We ran DFT-PBEsol on V2RhNi (No. 123) and found that its atomic volume is 12.4 Å3/atom. We ran DFT-PBEsol on Cr3Si-type Mo3Pt (ε_biax = -2% in the (001) plane) and found that its atomic volume is 14.8 Å3/atom. As measured, unstrained Mo3Pt (Pm-3n) has a volume of 15.50 Å³/atom (diffraction). When CaCu2Al (No. 166) is calculated with DFT (r2SCAN), the atomic volume is 19.3 Å3/atom. We ran DFT-PBEsol on KClF6 (No. 166) (ε_biax = +0.8% in the (11-20) plane) and found that its atomic volume is 15.5 Å3/atom. We ran HSE12s on Ca3CuN2O (No. 123) and found that its atomic volume is 14.9 Å3/atom. When Al6SbAs5 (No. 146) is calculated with DFT-PBEsol, the atomic volume is 23.9 Å3/atom. When Mg2HfTiIr2Zn2 (No. 115) is calculated with SevenNet-0 (machine-learned potential), the atomic volume is 16.3 Å3/atom. When BaCu2O2 (No. 141) (ε_biax = -3% in the (110) plane) is calculated with DFT (r2SCAN), the atomic volume is 16.2 Å3/atom. As measured, unstrained BaCu2O2 (I41/amd) has a volume of 16.48 Å³/atom (diffraction). When TaTi3C2Ge2 (No. 25) (under uniaxial strain of +1.6% in the [001] direction) is calculated with PET-OMAD-S (machine-learned potential), the atomic volume is 14.0 Å3/atom. We ran hybrid DFT (HSE06) on Pd9AgBi2 (No. 123) (external pressure of 6 GPa) and found that its atomic volume is 16.0 Å3/atom. When Ni3Pt4Cu (No. 123) (external pressure of 10 GPa) is calculated with DFT-PBEsol, the atomic volume is 12.5 Å3/atom. We ran DFT-PBEsol on Ti5VAg8 (No. 65) (remark: not the ground state) and found that its atomic volume is 16.3 Å3/atom. When Ba3Sc2Cr2As2O5 (No. 139) is calculated with DFT-PBEsol, the atomic volume is 17.2 Å3/atom. We ran rev-vdW-DF2 on WSnPtS6 (No. 156) and found that its atomic volume is 19.9 Å3/atom. When C11b niobium disilicide (No. 139) is calculated with DFT (LDA), the atomic volume is 14.4 Å3/atom. Experiment gives NbSi2 (P6222) a volume of 14.60 Å³/atom (diffraction). When Sc4Fe2O (No. 139) is calculated with DFT (r2SCAN), the atomic volume is 17.7 Å3/atom. When S (sulfur) (No. 154) (ε_biax = +3% in the (11-20) plane) is calculated with MACE-MPA-0+D3(BJ) (machine-learned potential), the atomic volume is 26.6 Å3/atom. As measured, unstrained S (Fddd) has a volume of 26.15 Å³/atom (293 K, diffraction). When PbGeAs2 (No. 122) is calculated with DFT-PBEsol, the atomic volume is 25.3 Å3/atom. We ran DFT-PBEsol on CaNiGe2 (Cmcm) and found that its atomic volume is 17.9 Å3/atom. When PtLi8 (No. 139) (ε_biax = -1.2% in the (001) plane) is calculated with PET-OMAD-S (machine-learned potential), the atomic volume is 16.4 Å3/atom. We ran PET-OMat-S (machine-learned potential) on HfTaMn2 (No. 225) and found that its atomic volume is 15.0 Å3/atom. When TiNi2Al5 (No. 10) is calculated with r²SCAN+rVV10, the atomic volume is 13.9 Å3/atom. We ran r²SCAN+rVV10 on NbRe2Se2Te4 (No. 156) and found that its atomic volume is 25.3 Å3/atom. We ran DFT (LDA) on CdBe3S3Se (No. 25) and found that its atomic volume is 16.7 Å3/atom.